RPBE+D3 run on aluminum antimonide, (110)-oriented surface, 6.5 Å thick film (remark: doubtful) finished: electron work function = 4.65 eV [experimental value: work function 4.86 eV ((110) face)]
DFT (LDA) run on B2 IrAl [Pm-3m], (110) surface, 10.6 Å film finished: electron work function = 5.31 eV